Computed values

Formula, Symmetry, System, Theory, Remark, Result, lab value
KNaNb2S6, Pmm2, -, PBEsol, -, volume 22.6 Å³ per atom, -
ZrNbCAs, P-3m1, P-3m1 order with 10% unlike pairs, r2SCAN, -, density of states within about 0.4 eV of the Fermi level 0.209 states/eV per atom, -
MoNi5Al4, P4/mmm, +1% biaxial strain in the (001) plane, PBEsol, -, "density of states within about 0.2 eV of the Fermi level 0.625 states/eV per atom; energy relative to the unstrained cell 0.847 meV/atom; mean in-plane stress, positive in tension 1.476 GPa", -
ZnSc2Zr, P4/mmm, -, PBEsol, -, formation energy -0.20 eV per atom, -
Ta4VTi5, P4/mmm, -, r²SCAN+rVV10, -, density of states within about 0.2 eV of the Fermi level 1.867 states/eV per atom, -
Li2CdSTe, P3m1, -, HSE06, -, computed band gap 2.49 eV, -
InSc3O6, Cm, -, r2SCAN, -, hole mass (harmonic mean over directions) 2.704 m_e, -
C15 ScIr2, Fd-3m, on the lattice of UIr2, PBEsol, -, Poisson's ratio (Hill average) 0.290; longitudinal speed of sound in a polycrystal 4.801 km/s; transverse speed of sound in a polycrystal 2.611 km/s; elastic Debye temperature 336.6 K, -
LiAlPb2O6, R3, -, AM05, doubtful: it includes the strain energy of another functional's geometry, formation energy -1.64 eV per atom, -
YMn2C2, I4/mmm, spins ferromagnetic, PBEsol+SOC, -, magnetic moment 0.22 μB per atom, -
Mn2Pd3Al, P4mm, -, PET-OMat-S (machine-learned potential), -, elastic constant C11 113.8 GPa; elastic constant C12 134.7 GPa; elastic constant C13 107.7 GPa; elastic constant C33 176.8 GPa; elastic constant C44 65.71 GPa, -
famatinite Cu3SbS4, -, +1% uniaxial strain along [001], mBEEF, -, density of states within about 0.2 eV of the Fermi level 0.155 states/eV per atom, -
C8H6IN, P-1, -, rVV10, -, lowest optical phonon at the zone centre (negative if imaginary) 36.88 cm⁻¹, -
GaSb, Cmcm, -, r2SCAN, doubtful: it relaxed to a cell whose proportions differ from the given one's by over 8%, computed band gap 0.00 eV, "GaSb (cubic, F-43m): band gap = 0.7 eV (300 K)"
Sc3InGaN5, Imm2, -3% biaxial strain in the (001) plane, HSE06, -, volume 10.8 Å³ per atom, -
Fe5Co6Ga, Cmmm, -, r2SCAN, -, magnetic moment 2.07 μB per atom, -
Cd3AsCl3, Pm, -, GAM, -, formation energy -0.75 eV per atom, -
CAl4Br6O, R3m, -, rVV10, -, hole mass (harmonic mean over directions) 1.236 m_e, -
Pt5CuAl4, P4/mmm, -, BEEF-vdW, -, density of states within about 0.2 eV of the Fermi level 0.292 states/eV per atom, -
L12 FePt3, Pm-3m, +0.8% uniaxial strain along [111], PBEsol, not the ground state, "density of states within about 0.2 eV of the Fermi level 1.196 states/eV per atom; mean Fermi velocity 3.040 10⁵ m/s; spin polarisation near the Fermi level -42.88 %; largest spin moment on one atom 3.202 μB; energy relative to the unstrained cell 0.863 meV/atom; uniaxial stress, positive in tension 2.484 GPa", "FePt3 (Pm-3m): ordered moment = 3.3 μB (for Fe, in the phase with alternating ferromagnetic (110) sheets, on a bulk sample)"
MgCdB4, Pmmm, -, BLYP, -, density of states within about 0.4 eV of the Fermi level 0.202 states/eV per atom, -
TiZr6Bi, P-3, -, mBEEF, -, density of states within about 0.4 eV of the Fermi level 1.325 states/eV per atom, -
Al2CuAgO4, P-6m2, -, r2SCAN, -, bulk modulus 182 GPa, -
Hf2TaW6, C2/m, on the lattice of Ti2TaW6, WC, -, density of states within about 0.2 eV of the Fermi level 0.691 states/eV per atom, -
CsAg2P, I4_1/amd, -, PBEsol, -, formation energy -0.11 eV per atom, -
Cs2TlAlCl6, P4/mmm, -, PET-OMAD-S (machine-learned potential), -, lowest optical phonon at the zone centre (negative if imaginary) -266.4 cm⁻¹, -
CuCd2ScTe4, I-42m, -, HSE06, -, volume 33.0 Å³ per atom, -
Ta7Co, I4/mmm, -, LDA, -, magnetic moment 0.04 μB per atom, -
Nb7Ni6, R-3m, at 20 GPa, r2SCAN, -, volume 13.2 Å³ per atom, -
Ca2SrAl2As4, C2/m, -, PBEsol, -, density 3.994 g/cm³; mean distance to the nearest neighbour 2.657 Å; lattice constant a 15.58 Å; lattice constant b 4.027 Å; lattice constant c 7.363 Å; β of the conventional cell 110.2 °, -
Ca2SnN2, C2/m, -, LDA, doubtful: it includes the strain energy of another functional's geometry, formation energy -0.88 eV per atom, -
BaC4O4, I41/amd, -, MACE-MPA-0 (machine-learned potential), -, formation energy -1.34 eV per atom, -